We ran r²SCAN+rVV10 on CdInSbTe [R3m] and found that its volume per atom is 34.7 Å³/atom. We ran r²SCAN+rVV10 on Bi₂SeS₂ [Pnma] and found that its volume per atom is 26.1 Å³/atom. We ran r²SCAN+rVV10 on CuGe₂As₃ [Cc] and found that its volume per atom is 21.7 Å³/atom. When Ho₄H₉ [I4/mmm] is calculated with r2SCAN, the volume per atom is 10.3 Å³/atom. When Ra₄Bi₂O [I4mm] is calculated with r²SCAN+rVV10, the volume per atom is 40.5 Å³/atom. When Li2Ti4O9 [P-3c1] is calculated with HSE06, the volume per atom is 10.0 Å³/atom. We ran r²SCAN+rVV10 on Sc3AsTe2 [C2/m] and found that its volume per atom is 23.6 Å³/atom. We ran r2SCAN on Y₄In₂O [I4/mmm] and found that its volume per atom is 25.2 Å³/atom. We ran r²SCANh on CuBe₂GaTe₄ [I4̄2m] and found that its volume per atom is 24.8 Å³/atom. We ran r²SCAN+U on Ag₂CuP₄O₁₂ [C2/c] and found that its volume per atom is 12.8 Å³/atom. We ran r²SCAN+rVV10 on K2SnTe3 [Cmce] and found that its volume per atom is 35.7 Å³/atom. Measurements on it find a volume of 36.01 Å³/atom (170 K, diffraction). When Ag5In2Cl12 [P-1] is calculated with r2SCAN, the volume per atom is 25.3 Å³/atom.